Calculated properties

formula & space group & system & theory & V/N [A^3/atom] & lab value \\
\hline
SbB$_{3}$N$_{4}$ & No. 8 & - & PBEsol & 9.8 & - \\
R-niobium(V) oxide & No. 12 & biaxially strained by -1% in the (010) plane & r2SCAN & 13.8 & unstrained Nb2O5 (C2/m): volume 14.64 Å³/atom (diffraction) \\
Ti4SnSiC2 & P-6m2 & +0.5% uniaxial strain along [11-20] & HSE06 & 13.7 & - \\
Pt-Co-Al compound PtCo$_{5}$Al$_{6}$ & No. 65 & - & PET-OMat-S (machine-learned potential) & 12.2 & - \\